rVV10 predicts that NbTe2Br2 (space group P-1, triclinic) has a cell volume per atom of 30 Å^3/atom.
PET-OMat-S (machine-learned potential) gives ordered CdS0.25Se0.75 (space group Pm, monoclinic) (+0.8% isotropic strain within the (001) plane) (remark: without LO-TO splitting) a highest optical phonon frequency at Γ of 242 cm⁻¹.
hybrid DFT (HSE06) gives Mg2CuAlSe4 (space group I-42m, tetragonal) (under biaxial strain of +3% in the (100) plane, other dimensions fixed) a lowest zone-center optical phonon frequency (negative if imaginary) of 68.61 cm⁻¹.
As measured, SnS2 (P-3m1) has a thermal conductivity of 3.45 W/(m K) (nanostructure, 16 nm, in the basal plane, 295 K, microfabricated thermoelectric measurement platform). r²SCAN+D3(BJ) predicts that 2H-SnS2 has a lowest zone-center optical phonon frequency (negative if imaginary) of 209.0 cm⁻¹, a direction-averaged lattice contribution to the thermal conductivity at room temperature of 11.80 W/m-K, a lattice thermal conductivity perpendicular to the c axis at room temperature of 16.44 W/m-K, a lattice thermal conductivity κL along c at room temperature of 2.531 W/m-K and an isotopically pure lattice thermal conductivity κ_pure at room temperature, averaged over x, y and z of 12.06 W/m-K.